| Formula | Symmetry | System | Functional | Remark | Result | lab value |
|---|---|---|---|---|---|---|
| TaHf₂WO₈ (tantalum hafnium tungsten oxide) | #35 | - | SevenNet-l3i5 (machine-learned potential) | without LO-TO splitting | top optical phonon 749 cm-1 | - |
| ordered GeS₀.₅Se₀.₅ | - | atomically thin sheet, uniaxial strain of +4% parallel to the shortest primitive vector, no Poisson relaxation | rev-vdW-DF2 | - | electron affinity 3.71 eV | - |
| PtZnSi2 | P-3m1 | - | PBEsol+SOC | - | density of states at the Fermi level 0.411 states/eV per atom; mean Fermi velocity 7.456 10⁵ m/s | - |
| LiSbO₂ | #166 | - | SevenNet-l3i5+D3(BJ) (machine-learned potential) | - | lowest optical phonon at the zone centre (negative if imaginary) -179.4 cm⁻¹ | - |
| La2MoFeGe2 | P-4m2 | on the lattice of La2MoFeSi2 | PBE | - | net moment 0.31 μB/atom | - |
| VRuO₄ (vanadium ruthenium oxide) | #65 | -1% isotropic strain within the (001) plane | PBE | - | volume 10.1 Å³/atom | - |
| MoVSe₄ (molybdenum vanadium selenide) | #7 | - | SCAN | - | net moment 0.28 μB/atom | - |
| ZrSiGe₂ | #115 | - | PBEsol | - | energy of formation 0.34 eV/atom | - |
| antiperovskite MgCCo₃ | - | - | PBE | - | net moment 0.21 μB/atom | - |
| 1T-HfSe₂ | - | - | GW (G0W0@PBE) | - | theoretical smallest direct gap 2.103 eV | smallest direct gap 2.02 eV (1T, reflectivity) |
| ReSeTe | #6 | - | PBE+D3(BJ) | - | mean distance from the Re site to its 8 nearest neighbours 2.686 Å | - |
| CoNiSi4 | R-3m | -2.4% uniaxial strain along [0001], other dimensions held | vdW-DF-cx | - | density of states within about 0.4 eV of the Fermi level 0.207 states/eV per atom | - |